Formula, Symmetry, System, Theory, Remark, Result, observed
Na2HgO2, No. 139, at 7.5 GPa, PET-OMAD-S (machine-learned potential), -, "orientation-averaged phonon thermal conductivity at 300 K 11.98 W/(m·K); κ_lat ⊥ c at 300 K 12.13 W/(m·K); phonon thermal conductivity along the c-axis at 300 K 11.68 W/(m·K); mean phonon thermal conductivity κph at 300 K, excluding phonon-isotope scattering 12.09 W/(m·K)", -
LiBaF3, Pm-3m, at 6 GPa, PET-OMat-S (machine-learned potential), -, "orientation-averaged phonon thermal conductivity at 300 K 3.868 W/(m·K); mean phonon thermal conductivity κph at 300 K, excluding phonon-isotope scattering 3.891 W/(m·K)", -
GaBAs2, P-4m2, -1% biaxial strain in the (001) plane, PET-MAD-S 1.6 (machine-learned potential), -, "orientation-averaged phonon thermal conductivity at 300 K 66.14 W/(m·K); κ_lat ⊥ c at 300 K 71.54 W/(m·K); phonon thermal conductivity along the c-axis at 300 K 55.33 W/(m·K); mean phonon thermal conductivity κph at 300 K, excluding phonon-isotope scattering 69.55 W/(m·K)", -
GaP, -, -, DFT-PBEsol, -, "orientation-averaged phonon thermal conductivity at 300 K 105.3 W/(m·K); mean phonon thermal conductivity κph at 300 K, excluding phonon-isotope scattering 117.5 W/(m·K)", "thermal conductivity 0.8 W/(cm K) (zincblende, 300 K)"
Ga2BAs3, No. 119, -, PET-MAD-S 1.6 (machine-learned potential), -, "orientation-averaged phonon thermal conductivity at 300 K 35.86 W/(m·K); κ_lat ⊥ c at 300 K 40.30 W/(m·K); mean phonon thermal conductivity κph at 300 K, excluding phonon-isotope scattering 37.37 W/(m·K)", -
K2S, No. 225, +2% uniaxial strain along [111], PET-OMat-S (machine-learned potential), -, "orientation-averaged phonon thermal conductivity at 300 K 2.704 W/(m·K); κ_lat ⊥ c at 300 K 2.743 W/(m·K); phonon thermal conductivity along the c-axis at 300 K 2.626 W/(m·K); mean phonon thermal conductivity κph at 300 K, excluding phonon-isotope scattering 2.720 W/(m·K)", -
rutile MgF2, P42/mnm, -1% uniaxial strain along [001], PET-MAD-S 1.6 (machine-learned potential), -, "orientation-averaged phonon thermal conductivity at 300 K 23.33 W/(m·K); κ_lat ⊥ c at 300 K 19.06 W/(m·K); phonon thermal conductivity along the c-axis at 300 K 31.86 W/(m·K); mean phonon thermal conductivity κph at 300 K, excluding phonon-isotope scattering 23.70 W/(m·K)", "unstrained MgF2 (P42/mnm): thermal conductivity 14.6 W/(m K) (polycrystal, Irtran 1), thermal conductivity 21 W/(m K) (single crystal, in the basal plane), thermal conductivity 30 W/(m K) (single crystal, along c)"
ordered Mg0.75Cd0.25Se, No. 215, -, PET-OMat-S+D3(BJ) (machine-learned potential), -, "orientation-averaged phonon thermal conductivity at 300 K 6.417 W/(m·K); mean phonon thermal conductivity κph at 300 K, excluding phonon-isotope scattering 6.644 W/(m·K)", -
zinc-blende CdSe, F-43m, -, DFT-PBEsol, -, "orientation-averaged phonon thermal conductivity at 300 K 9.061 W/(m·K); mean phonon thermal conductivity κph at 300 K, excluding phonon-isotope scattering 9.389 W/(m·K)", "CdSe (P63mc): thermal conductivity 0.063 W/(cm K), or 6.3 W/(m K) (300 K)"
cubic ZnS, -, -, DFT-PBEsol, -, "orientation-averaged phonon thermal conductivity at 300 K 43.68 W/(m·K); mean phonon thermal conductivity κph at 300 K, excluding phonon-isotope scattering 51.05 W/(m·K)", "thermal conductivity 0.264 W/(cm K), or 26.4 W/(m K) (zincblende, 273 K)"
CaCN2, No. 166, +3% uniaxial strain along [0001], PET-OMat-S (machine-learned potential), -, "orientation-averaged phonon thermal conductivity at 300 K 13.13 W/(m·K); κ_lat ⊥ c at 300 K 12.57 W/(m·K); phonon thermal conductivity along the c-axis at 300 K 14.26 W/(m·K); mean phonon thermal conductivity κph at 300 K, excluding phonon-isotope scattering 13.34 W/(m·K)", -
zinc-blende BeSe, F-43m, -, DFT-PBEsol, -, "orientation-averaged phonon thermal conductivity at 300 K 110.7 W/(m·K); mean phonon thermal conductivity κph at 300 K, excluding phonon-isotope scattering 271.9 W/(m·K)", -
B3 BeTe, -, -, PET-MAD-S 1.6 (machine-learned potential), -, "orientation-averaged phonon thermal conductivity at 300 K 76.01 W/(m·K); mean phonon thermal conductivity κph at 300 K, excluding phonon-isotope scattering 127.4 W/(m·K)", -
Ca2PI, No. 166, -1.6% biaxial strain in the (11-20) plane, PET-OMat-S+D3(BJ) (machine-learned potential), -, "orientation-averaged phonon thermal conductivity at 300 K 3.733 W/(m·K); κ_lat ⊥ c at 300 K 4.235 W/(m·K); phonon thermal conductivity along the c-axis at 300 K 2.730 W/(m·K); mean phonon thermal conductivity κph at 300 K, excluding phonon-isotope scattering 3.751 W/(m·K)", -
rock-salt BaTe, -, -, DFT-PBEsol, -, "orientation-averaged phonon thermal conductivity at 300 K 7.856 W/(m·K); mean phonon thermal conductivity κph at 300 K, excluding phonon-isotope scattering 8.070 W/(m·K)", -
CaMg2As2, No. 164, -, PET-MAD-S 1.6 (machine-learned potential), -, "orientation-averaged phonon thermal conductivity at 300 K 6.651 W/(m·K); κ_lat ⊥ c at 300 K 7.259 W/(m·K); phonon thermal conductivity along the c-axis at 300 K 5.435 W/(m·K); mean phonon thermal conductivity κph at 300 K, excluding phonon-isotope scattering 6.745 W/(m·K)", -
Ca2ZnN2, I4/mmm, +0.8% biaxial strain in the (001) plane, PET-MAD-S 1.6 (machine-learned potential), -, "orientation-averaged phonon thermal conductivity at 300 K 8.814 W/(m·K); κ_lat ⊥ c at 300 K 8.678 W/(m·K); phonon thermal conductivity along the c-axis at 300 K 9.087 W/(m·K); mean phonon thermal conductivity κph at 300 K, excluding phonon-isotope scattering 9.203 W/(m·K)", -
antifluorite Li2Te, No. 225, -, PET-MAD-S 1.6+D3(BJ) (machine-learned potential), -, "orientation-averaged phonon thermal conductivity at 300 K 10.93 W/(m·K); mean phonon thermal conductivity κph at 300 K, excluding phonon-isotope scattering 12.04 W/(m·K)", -
rock-salt BaS, -, -0.75% biaxial strain in the (111) plane, PET-OMat-S+D3(BJ) (machine-learned potential), -, "orientation-averaged phonon thermal conductivity at 300 K 7.711 W/(m·K); κ_lat ⊥ c at 300 K 7.811 W/(m·K); phonon thermal conductivity along the c-axis at 300 K 7.511 W/(m·K); mean phonon thermal conductivity κph at 300 K, excluding phonon-isotope scattering 7.764 W/(m·K)", -
dolomite CaMgC2O6, R-3, -3% biaxial strain in the (0001) plane, PET-OMat-S (machine-learned potential), -, "orientation-averaged phonon thermal conductivity at 300 K 6.372 W/(m·K); κ_lat ⊥ c at 300 K 6.755 W/(m·K); phonon thermal conductivity along the c-axis at 300 K 5.606 W/(m·K); mean phonon thermal conductivity κph at 300 K, excluding phonon-isotope scattering 6.411 W/(m·K)", "unstrained CaMgC2O6 (dolomite, R-3): thermal conductivity 5.51 W/(m K) (average over directions), thermal conductivity 4.7 W/(m K) (single crystal, in the basal plane, 298 K), thermal conductivity 4.3 W/(m K) (single crystal, along c, 298 K)"
cubic KTaO3, -, at 10 GPa, PET-OMat-S (machine-learned potential), -, "orientation-averaged phonon thermal conductivity at 300 K 19.35 W/(m·K); mean phonon thermal conductivity κph at 300 K, excluding phonon-isotope scattering 19.48 W/(m·K)", KTaO3 (Pm-3m) at ambient pressure: thermal conductivity 13.1 W/(m K) (300 K)
ZrPtGe, No. 216, at 12 GPa, PET-OMAD-S (machine-learned potential), -, "orientation-averaged phonon thermal conductivity at 300 K 20.51 W/(m·K); mean phonon thermal conductivity κph at 300 K, excluding phonon-isotope scattering 21.31 W/(m·K)", -
zinc-blende BP, F-43m, -, PET-MAD-S 1.6 (machine-learned potential), -, "orientation-averaged phonon thermal conductivity at 300 K 450.2 W/(m·K); mean phonon thermal conductivity κph at 300 K, excluding phonon-isotope scattering 496.9 W/(m·K)", thermal conductivity 460 W/(m K) (zincblende)
B3 AlP, -, -1.5% biaxial strain in the (001) plane, PET-OMAD-S (machine-learned potential), -, "orientation-averaged phonon thermal conductivity at 300 K 86.70 W/(m·K); κ_lat ⊥ c at 300 K 83.90 W/(m·K); phonon thermal conductivity along the c-axis at 300 K 92.31 W/(m·K); mean phonon thermal conductivity κph at 300 K, excluding phonon-isotope scattering 86.70 W/(m·K)", "unstrained AlP (F-43m): thermal conductivity 0.9 W/(cm K) (300 K); unstrained AlP (zincblende, F-43m): thermal conductivity 0.9 W/(cm K), or 90 W/(m K), thermal conductivity 90 W/(m K) (298 K)"
ordered AlP0.5Sb0.5, No. 156, at 1 GPa, PET-MAD-S 1.6 (machine-learned potential), -, "orientation-averaged phonon thermal conductivity at 300 K 31.49 W/(m·K); κ_lat ⊥ c at 300 K 34.69 W/(m·K); phonon thermal conductivity along the c-axis at 300 K 25.09 W/(m·K); mean phonon thermal conductivity κph at 300 K, excluding phonon-isotope scattering 32.04 W/(m·K)", -
NaNbS2, P63/mmc, -0.5% uniaxial strain along [0001], PET-OMat-S+D3(BJ) (machine-learned potential), -, "orientation-averaged phonon thermal conductivity at 300 K 14.13 W/(m·K); κ_lat ⊥ c at 300 K 17.82 W/(m·K); phonon thermal conductivity along the c-axis at 300 K 6.747 W/(m·K); mean phonon thermal conductivity κph at 300 K, excluding phonon-isotope scattering 14.20 W/(m·K)", -
TiSi2C3, No. 119, +0.5% biaxial strain in the (001) plane, PET-OMAD-S (machine-learned potential), -, "orientation-averaged phonon thermal conductivity at 300 K 113.3 W/(m·K); κ_lat ⊥ c at 300 K 138.7 W/(m·K); mean phonon thermal conductivity κph at 300 K, excluding phonon-isotope scattering 126.2 W/(m·K)", -
AlB2N2P, No. 119, -, PET-MAD-S 1.6 (machine-learned potential), doubtful, "orientation-averaged phonon thermal conductivity at 300 K 46.57 W/(m·K); κ_lat ⊥ c at 300 K 53.13 W/(m·K); phonon thermal conductivity along the c-axis at 300 K 33.45 W/(m·K); mean phonon thermal conductivity κph at 300 K, excluding phonon-isotope scattering 47.82 W/(m·K)", -
O3-NaCoO2, R-3m, at 7.5 GPa, PET-OMAD-S (machine-learned potential), -, "orientation-averaged phonon thermal conductivity at 300 K 41.78 W/(m·K); κ_lat ⊥ c at 300 K 54.93 W/(m·K); phonon thermal conductivity along the c-axis at 300 K 15.50 W/(m·K); mean phonon thermal conductivity κph at 300 K, excluding phonon-isotope scattering 41.81 W/(m·K)", "NaCoO2 (R-3m) at ambient pressure: thermal conductivity 37 W/(m K) (in the basal plane, 300 K)"
AlAs, -, at 2 GPa, DFT-PBEsol, -, "orientation-averaged phonon thermal conductivity at 300 K 75.25 W/(m·K); mean phonon thermal conductivity κph at 300 K, excluding phonon-isotope scattering 75.25 W/(m·K)", "AlAs (sphalerite, F-43m) at ambient pressure: thermal conductivity 84 W/(m K) (300 K)"
Zn4Te3S, P-43m, -, DFT-PBEsol, -, "orientation-averaged phonon thermal conductivity at 300 K 9.480 W/(m·K); mean phonon thermal conductivity κph at 300 K, excluding phonon-isotope scattering 9.800 W/(m·K)", -
AlBAs2, No. 160, -, PET-OMat-S (machine-learned potential), -, "orientation-averaged phonon thermal conductivity at 300 K 53.50 W/(m·K); κ_lat ⊥ c at 300 K 53.08 W/(m·K); phonon thermal conductivity along the c-axis at 300 K 54.34 W/(m·K); mean phonon thermal conductivity κph at 300 K, excluding phonon-isotope scattering 54.08 W/(m·K)", -